Computed values

1. YCrF6 (R-3), -1.5% biaxial strain in the (0001) plane: HLE17 max. atomic spin moment m<sub>s</sub> 2.934 Bohr magnetons
2. CrAlH6 (R-3): PBEsol+SOC max. atomic spin moment m<sub>s</sub> 2.972 Bohr magnetons, maximum on-site orbital magnetic moment (absolute value) 0.018 Bohr magnetons
3. NiNa<sub>2</sub>O<sub>2</sub> (P-3m1): DFT (LDA) max. atomic spin moment m<sub>s</sub> 0.942 Bohr magnetons
4. CuCrO2 (Cmcm), -1.5% uniaxial strain along [100]: B3PW91 max. atomic spin moment m<sub>s</sub> 2.814 Bohr magnetons; vs experimental value: unstrained CuCrO2 (R-3m): ordered moment 2.8 μB (single crystal, for Cr, 5 K, neutron diffraction)